Calculated properties

Compound & Space group & Theory & Remark & Calculated band gap [eV] & experiment \\
\hline
Mo₇(PO₄)₂(P₂O₇)₅ & C2/m & r2SCAN+U & - & 0.0 & - \\
BaCoMnOS₂ & P2₁/m & DFT-HSE06 & - & 3.1 & - \\
ScGeBO₅ & C2/c & DFT-HSE06 & - & 6.1 & - \\
Na2SnTe2 & P-3m1 & HSEsol & - & 1.2 & - \\
ThMnCuGe₂ & P4₂/mmc & DFT-PBE & - & 0.0 & - \\
K₂HgTe & Fm3̄m & DFT-HSE06 & - & 2.4 & - \\
KNaMg₂F₆ & Fm3̄m & DFT-r2SCAN & - & 7.5 & - \\
BaHgSiTe4 & I222 & DFT-r2SCAN & - & 0.6 & - \\
B₃O₄F & Pna2₁ & QSGW & - & 13.8 & - \\
KNa₂BP₂ & I4/mmm & DFT-HSE06 & - & 2.5 & - \\
PrFeO3 & Pnma & r2SCAN+U & 4f levels left out & 2.7 & band gap 1.99 eV (powder, diffuse reflectance) \\
RbCuI4 & P42/m & DFT-HSE06 & - & 1.8 & - \\